DFT results

Task: estimate the HSE06 result for tetragonal Gd₂CuO₄ (I4/mmm, #139) (4 GPa) (remark: doubtful: a missing or small moment may come from starting with too little spin, or none).
Answer: calculated band gap 0.00 eV
When Gd2CuO4 (I4/mmm) at ambient pressure is measured, the band gap is 1.41 eV (powder, diffuse reflectance).

Task: estimate the RS-DDH result for triclinic C₃₈H₄₀Cl₆N₆O₂S₂ (P-1, #2).
Answer: calculated band gap 1.53 eV

Task: estimate the HSE06 result for AlBNP (C2/m) (at 10 GPa).
Answer: calculated band gap 2.00 eV

Q: What does HSE06 give for triclinic Fe₉Se₁₀ (P-1, #2)?
A: The calculated band gap is 0.00 eV.

Q: What does HSE06+D3(BJ) give for hexagonal NbW₃S₄Se₄ (P-6m2, #187) ((0001) biaxial strain, ε = -1%)?
A: The calculated band gap is 0.00 eV.

Q: What does r²SCAN give for orthorhombic YTa₃O₉ (Pnma, #62) (lattice fixed to that of LaTa₃O₉)?
A: The calculated band gap is 3.20 eV.

Q: What does LDA give for NaPb2GaO4 (I-42m) (on the lattice of NaCd2GaO4)?
A: The calculated band gap is 0.63 eV.

Task: estimate the HSE06+D3 result for orthorhombic CFN (Pmmn, #59).
Answer: calculated band gap 7.20 eV

Task: estimate the PBEsol result for WMoP2As2 (Cm) (+1.5% biaxial strain in the (010) plane).
Answer: calculated band gap 0.00 eV

Q: What does optB88-vdW give for orthorhombic CrFeH (Pmma, #51)?
A: The calculated band gap is 0.00 eV.

Task: estimate the LDA result for tetragonal Li₄OBr₂ (I4/mmm, #139) ((110) biaxial strain, ε = +2%).
Answer: calculated band gap 4.27 eV

Q: What does HSE06+D3(BJ) give for orthorhombic C₄H₁₀N₂O₄ (P2₁2₁2₁, #19) (4 GPa)?
A: The calculated band gap is 6.63 eV.
As measured, C4H10N2O4 (P212121) at ambient pressure has an optical gap of 5.1 eV (single crystal, UV-vis absorbance and diffuse reflectance edge).

Task: estimate the HSE06 result for tetragonal Pt₄Ni₃PdAu₄In₄ (I4mm, #107).
Answer: calculated band gap 0.00 eV

Q: What does HSE06+D3(BJ) give for sudovikovite (PtSe₂) (+5.4% shear deformation between [1-100] and [11-20])?
A: The calculated band gap is 0.00 eV.
When PtSe2 (1T, P-3m1) is measured, the band gap is 0.62 eV (film, bilayer, scanning tunneling spectroscopy).

Q: What does DD-r²SCANH give for SiI3At (Pmn21)?
A: The calculated band gap is 4.37 eV.

Q: What does evGW@r²SCAN give for triclinic Mn₃As₂O₈ (P-1, #2) (remark: not the ground state)?
A: The calculated band gap is 4.32 eV.

Task: estimate the LDA result for monoclinic Mg₃Cd₂Zn₃O₈ (Cm, #8).
Answer: calculated band gap 0.54 eV

Task: estimate the HSE06 result for monoclinic Zr₄HfAlN₆ (C2/m, #12) (+1% biaxial (001) strain at constant perpendicular cell length).
Answer: calculated band gap 0.00 eV

Task: estimate the HSE06 result for Mo3CAs (Cmcm) (+1% biaxial strain in the (001) plane).
Answer: calculated band gap 0.00 eV

Task: estimate the r²SCAN+rVV10 result for tetragonal NiAu₅Ag₂ (I4/mmm, #139).
Answer: calculated band gap 0.00 eV

Q: What does LDA give for trigonal Al₂B₂P₃Sb (P3m1, #156) (lattice fixed to that of Al₂B₂P₃As)?
A: The calculated band gap is 0.00 eV.

Q: What does PBEsol+SOC give for hexagonal U₃RuRh₂Sn₃ (P-6, #174) ((0001) biaxial strain, ε = +1.5%)?
A: The calculated band gap is 0.00 eV.

Task: estimate the HSE06 result for AuAsSe4 (C2/c).
Answer: calculated band gap 1.24 eV

Q: What does vdW-DF-cx give for K2Ge2H4ICl (Pm)?
A: The calculated band gap is 2.12 eV.

Q: What does DSH give for triclinic Sc₂Si₄O₁₁ (P-1, #2) (under uniaxial strain of -1.6% in the [100] direction)?
A: The calculated band gap is 8.38 eV.

Q: What does r²SCAN give for NbW3Se7Te (P3m1) (+3% uniaxial strain along [1-100])?
A: The calculated band gap is 0.00 eV.

Q: What does r²SCAN+rVV10 give for orthorhombic WVTe₄ (Cmm2, #35)?
A: The calculated band gap is 0.00 eV.

Task: estimate the LDA result for hexagonal TiPdAl (P6₃/mmc, #194).
Answer: calculated band gap 0.00 eV

Q: What does rev-vdW-DF2 give for tetragonal CuSn₂O₃ (P4mm, #99) (under uniaxial strain of +0.75% in the [110] direction)?
A: The calculated band gap is 0.00 eV.

Q: What does HISS give for ScRhSnAl4 (P4/mmm) (+1% biaxial strain in the (100) plane)?
A: The calculated band gap is 0.00 eV.

Task: estimate the SOGGA11 result for Au8Zn2Mg (C2/m) (on the lattice of Au8Zn2Ga).
Answer: calculated band gap 0.00 eV

Task: estimate the PBEsol result for tetragonal Y₂VAsO₈ (I-4, #82).
Answer: calculated band gap 2.95 eV